Simulation summary

Task: estimate the PBE result for Pd2CaPAs [P4mm, tetragonal] (at the lattice parameters of SrPd2PAs).
Answer: average nearest-neighbor distance 2.635 angstrom and Ca-site bond length averaged over the 16 nearest neighbours 3.352 angstrom

Task: estimate the PBEsol result for SnGeSi2O8 [Immm, orthorhombic] ([100] axis strained uniaxially by +1%).
Answer: electron band mass 0.30 m₀

Task: estimate the PBE result for Ag5PS4Cl2 [Amm2] (-1.6% biaxial strain in the (010) plane).
Answer: lattice parameter a 7.328 angstrom, unit-cell parameter b 11.40 angstrom, c-axis lattice parameter 6.251 angstrom, mass density 4.894 g/cc, average nearest-neighbor distance 2.350 angstrom and smallest first-neighbour distance of chlorine 2.613 angstrom
As measured, Ag5PS4Cl2 (Amm2) has a = 7.44, b = 11.17, c = 6.3 Å (single crystal, 296 K, single-crystal X-ray diffraction, on the paper's own axes).

Q: What does PBEsol give for Ce2Ru3Pt3B4 [P6/mmm] (+0.75% uniaxial strain along [0001])?
A: The theoretical band gap is 0.00 eV.

Task: estimate the PET-OMat-S (machine-learned potential) result for Fe4SbAs [P4mm, tetragonal].
Answer: polycrystalline shear modulus in the Voigt-Reuss-Hill approximation 23.80 GPa, Young's modulus (Voigt–Reuss–Hill average) 66.43 GPa, single-crystal elastic constant C11 137.2 GPa, single-crystal elastic constant C12 68.81 GPa, single-crystal elastic constant C13 92.74 GPa and single-crystal elastic constant C33 206.7 GPa

Task: estimate the PBE result for ZrGeO4 [I-4m2, tetragonal] (at p = 4 GPa).
Answer: mean atomic volume 12.5 Å^3/atom
In experiments on ZrGeO4 (I41/a) at ambient pressure, the volume is 10.41 Å³/atom (diffraction).

Q: What does AM05 give for BiNaRb2F6 [P4/mmm, tetragonal]?
A: The mean atomic volume is 19.9 Å^3/atom.
Experimentally, BiNaRb2F6 (Fm-3m) has a volume of 18.24 Å³/atom (diffraction).

Q: What does WC give for TiO [P-62m, hexagonal]?
A: The ΔEf is -2.79 eV atom⁻¹.
Measurements on TiO (cubic, Fm-3m) find a formation enthalpy of -519.7 kJ/mol (298 K).

Task: estimate the PBE result for PbCu2O2 [C2/c, monoclinic] (+6.75% shear, axes [100] and [010]).
Answer: ΔE vs. the undeformed cell 3.332 meV/atom and shear stress τ 1.032 GPa

Task: estimate the PET-OMAD-S (machine-learned potential) result for Mo3ZrSe5Te3 [P3m1, trigonal] (remark: doubtful: it includes the strain energy of another functional's geometry).
Answer: ΔEf -0.52 eV atom⁻¹

Task: estimate the PBE result for InTaS2 [P-6m2, hexagonal].
Answer: ΔEf -0.87 eV atom⁻¹

Task: estimate the PBE result for Os [P6_3/mmc, hexagonal] (at p = 5 GPa).
Answer: mean atomic volume 14.0 Å^3/atom
Experiment gives Os (P63/mmc) at ambient pressure a volume of 13.99 Å³/atom (diffraction).